Q: What does PBE+D3(BJ) give for Cs2SnI6 in Fm-3m (+2% uniaxial strain along [001])?
A: The mean atomic volume is 45 Å3/atom.
In experiments on unstrained Cs2SnI6 (Fm-3m), the volume is 43.67 Å³/atom (293 K, diffraction).